Calculated properties

InBN2 (Cm); r²SCAN; hole conductivity effective mass (directional harmonic mean): 0.409 m_e
Al2B3N3P2 (Cm), pressurized to 5 GPa; WC; hole conductivity effective mass (directional harmonic mean): 0.447 m_e
Li2TeO3 (Cc); mBJ (remark: doubtful); hole conductivity effective mass (directional harmonic mean): 2.401 m_e
K2BiCPO7 (P2_1/m); optB88-vdW; hole conductivity effective mass (directional harmonic mean): 1.512 m_e
CsKTeCl6 (F-43m), +4.5% (111) biaxial strain; vdW-DF-C09; hole conductivity effective mass (directional harmonic mean): 1.913 m_e; strain energy: 13.43 meV per atom; mean in-plane stress σ∥ (positive = tensile): 1.513 GPa
LiCaP (P-62m), under biaxial strain of +2% in the (0001) plane, other dimensions fixed; AM05; hole conductivity effective mass (directional harmonic mean): 0.320 m_e; strain energy: 5.248 meV per atom; mean in-plane stress σ∥ (positive = tensile): 2.165 GPa
MgCr2O4 (I4_1/amd), +1% (001) biaxial strain; r²SCAN; hole conductivity effective mass (directional harmonic mean): 2.216 m_e; maximum atom-resolved spin moment: 2.837 μ_B; strain energy: 1.421 meV per atom; mean in-plane stress σ∥ (positive = tensile): 2.310 GPa [observed: unstrained MgCr2O4 (I41/amd): ordered moment 1.63 μB (for Cr, neutron powder diffraction)]
SnBr4 (P2_1/c), pressurized to 2 GPa; GLLB-SC; hole conductivity effective mass (directional harmonic mean): 0.961 m_e